Computed values

Compound; Symmetry; measured; Theory; Remark; Calculated E_gap [eV]
BaWON2; Amm2; -; HSE06; -; 2.16
Rb₃IO₅; Cmcm; -; HSE06; -; 4.00
HfSnO₄; P2/c; -; HSE06; -; 5.27
Ca4Bi2As; I4/mcm; -; PBE; -; 0.00
alpha-platinic oxide; P3̄m1; PtO2 (P-3m1): band gap = 1.3 eV (film, optical); HSE06; -; 2.97
CsCl-type thallium monoiodide; -; TlI (Cmcm): band gap = 2.79 eV; HSE06; -; 2.21
NaDyS₂; R3̄m; -; HSE06; 4f levels left out; 3.07
Cs₂NaGaP₂; Ibam; -; HSE06; -; 2.15
ordered ZrBr₁.₅Cl₁.₅; P6̄2m; -; HSE06; -; 0.14
BeAlCrO₄; C2/m; -; PBE; -; 1.50
Cs₂Pd₂Se₅; Fmmm; -; HSEsol; -; 1.00
V₄O₇(OH); Pm; -; HSE06; -; 0.85